Computed values

Task: estimate the PBE+U result for TiMnNa2F8 in I-4.
Answer: volume 13 Å3/atom

Task: estimate the rev-vdW-DF2 result for beta-tin monosulfide (-1.2% strain applied along the [001] axis).
Answer: volume 24 Å3/atom
When unstrained SnS (Pnma) is measured, the volume is 24.54 Å³/atom (diffraction).